Computed values

* Ti3IrSi4 (Pmc21, orthorhombic), neutral V_Ti (site 3 of 3), periodic cell with 32 atoms: LDA density of states N(E) averaged over approximately E_F ± 0.4 eV 0.571 states/eV per atom
* chalcopyrite ZnSiP2 (I-42d, tetragonal): PBE0 calculated VBM–CBM gap 2.62 eV; vs experiment: band gap = 2.07 eV (chalcopyrite, pseudodirect)
* LaMnSi (100) surface (P4/nmm, tetragonal), t_film = 10.0 Å: revPBE work function φ 2.68 eV; vs experiment: LaMnSi (P4/nmm): work function = 3.2 eV
* ordered NaMgSb0.25P0.75 (Cm, monoclinic): BLYP (remark: doubtful: it includes the strain energy of another functional's geometry) formation energy -0.60 eV/atom